Pa2SnO6 (protactinium tin oxide) (P-1, no. 2), (001) surface plane
functional: r²SCAN+rVV10
ionization energy: 5.34 eV

xenotime YPO4 (I41/amd)
functional: HSE06
calculated band gap: 7.83 eV
observed: optical gap 8.55 eV (powder, 7 K, exciton peak in VUV luminescence excitation spectrum)